Calculations on V2(SO4)3 (R-3) with r2SCAN+U yield an E$_{f}$ of -1.86 eV/atom.
With r2SCAN+rVV10, we obtain for Ho$_{3}$GaTe$_{2}$ (C2/m) an E$_{f}$ of -1.31 eV/atom.
With DFT-r2SCAN, we obtain for Ca$_{5}$Si$_{3}$ (I4/mcm) an E$_{f}$ of -0.56 eV/atom. In the lab, it shows a formation enthalpy of -442.4 kJ/mol (powder, 298 K, Knudsen effusion mass spectrometry and microbalance).
With r2SCANh, we obtain for BaTa$_{6}$O$_{16}$ (Amm2) an E$_{f}$ of -3.17 eV/atom.
With r2SCAN+U+rVV10, we obtain for Gd$_{2}$W$_{4}$O$_{15}$ (P2$_{1}$/c) an E$_{f}$ of -2.61 eV/atom.
Calculations on Sc5AsTe5 (C2/m) with DFT-r2SCAN yield an E$_{f}$ of -1.44 eV/atom.
With r2SCAN+rVV10, we obtain for Sc$_{2}$BiO (P4/nmm) an E$_{f}$ of -2.05 eV/atom.
Calculations on AgIn$_{5}$Te$_{8}$ (P$\bar{4}$2m) with r2SCAN+rVV10 yield an E$_{f}$ of -0.40 eV/atom. Measurements on it find a formation enthalpy of -507 kJ/mol (at 298 K, by electromotive force measurements).
With DFT-r2SCAN, we obtain for SrCu$_{3}$Ru$_{4}$O$_{12}$ (Im$\bar{3}$) an E$_{f}$ of -1.28 eV/atom.
Calculations on Ba$_{2}$Ag$_{3}$InSn$_{4}$ (C2) with DFT-r2SCAN yield an E$_{f}$ of -0.45 eV/atom.
With DFT-r2SCAN, we obtain for Ga$_{4}$SnSb$_{2}$Se (I$\bar{4}$2m) an E$_{f}$ of -0.25 eV/atom.
With DFT-r2SCAN, we obtain for KPd$_{4}$F$_{12}$ (R$\bar{3}$) an E$_{f}$ of -1.65 eV/atom.
Calculations on KAgSe (P4/nmm) with r2SCAN+rVV10 yield an E$_{f}$ of -0.80 eV/atom.
Calculations on La$_{3}$YO$_{6}$ (Ia$\bar{3}$) with DFT-HSE06 yield an E$_{f}$ of -3.56 eV/atom.
With DFT-r2SCAN, we obtain for Rb$_{3}$DyV$_{2}$O$_{8}$ (P$\bar{3}$m1) an E$_{f}$ of -2.80 eV/atom.
Calculations on Sc$_{2}$SnC MAX phase with DFT-r2SCAN yield an E$_{f}$ of -0.79 eV/atom.